Simulation summary

Cs2SN2 (space group R-3m)
functional: WC
formation energy per atom: -0.63 eV per atom

intermetallic Rh10SnPb (space group C2/m, #12), -2% uniaxial strain along [100]
functional: GGA-PBEsol
lowest ω_opt(Γ) (< 0 if imaginary): 69.25 1/cm

CaV2O4 (space group Fd-3m)
functional: r²SCAN+rVV10
formation energy per atom: -2.80 eV per atom

HfSn2O6 (space group P-31m), -1.2% uniaxial strain along [0001]
functional: LC-ωPBE
volume per atom: 11.9 Å^3/atom

monoclinic Ba2BiSbO6
functional: r²SCAN
volume per atom: 15.7 Å^3/atom
experiment: volume = 15.54 Å³/atom (diffraction)

RbLiZnF6 (space group P312), +1.5% uniaxial strain along [0001], other dimensions held
functional: HSE
remark: without LO-TO splitting
maximum zone-center phonon frequency (no LO-TO splitting): 470 1/cm

AlGaTe3 (aluminum gallium telluride) (space group P2_1/m, #11)
functional: r²SCAN+D3(BJ)
m_e*: 0.28 m_e

intermetallic Co2Sn3Pb (space group Fmm2, #42), at 8 GPa
functional: HSE
volume per atom: 17.2 Å^3/atom

cubic diamond (carbon)
functional: PET-OMat-S+D3(BJ) (machine-learned potential)
volume per atom: 5.6 Å^3/atom
experiment: volume = 5.67 Å³/atom (303 K, diffraction)

Li2H6PtO6 (space group P-3, #147)
functional: QSGW
theoretical E_g^dir: 6.596 eV

ordered Ta0.5Nb2.5Co (space group I4/mmm, #139)
functional: PET-OMat-S (machine-learned potential)
bulk modulus: 180 GPa

SrLiAs (strontium lithium arsenide) (space group P-6m2, #187)
functional: optB88-vdW
direction-averaged hole mass m_h (harmonic mean): 0.522 m_e
G_VRH: 28.49 GPa
Hill Young's modulus E_H: 68.88 GPa
single-crystal elastic constant C11: 92.73 GPa
single-crystal elastic constant C12: 22.44 GPa

YCuIn (space group P63/mmc)
functional: GGA-PBEsol
density: 7.113 g cm⁻³
avg. NN distance r_NN: 2.807 Å
a: 4.564 Å
c: 6.918 Å
⟨d_NN⟩ (Y site, 14-fold coordination): 3.196 Å

GaSi2Ge (space group R3m, #160)
functional: LDA (VWN)
DOS within ~0.2 eV of E_F: 0.384 states/eV per atom
average electron speed at the Fermi level: 10.09 10⁵ m/s

ordered Sr0.5Ca0.5SnTe0.5S1.5 (space group Pm, #6)
functional: rev-vdW-DF2
formation energy per atom: -1.25 eV per atom

intermetallic Sc2ZnAl (space group P4/mmm, #123)
functional: PET-OMAD-S (machine-learned potential)
G_VRH: 45.11 GPa
Hill Young's modulus E_H: 112.7 GPa
single-crystal elastic constant C11: 102.9 GPa
single-crystal elastic constant C12: 58.91 GPa
single-crystal elastic constant C13: 63.08 GPa
single-crystal elastic constant C33: 98.44 GPa